First-principles data

Formula	Space group	System	Functional	Result	measured
ZrPtGe	F-43m	-	GLLB-SC	orientationally averaged effective hole mass (harmonic average) 0.374 mₑ	-
α-anhydrous magnesium chloride	R-3m	+2.4% (0001) biaxial strain	PBE+D3(BJ)	theoretical smallest valence-to-conduction band gap at the same k-point 5.242 eV	unstrained MgCl2 (R-3m): band gap 7.5 eV (estimated from Cl K X-ray emission and absorption spectra)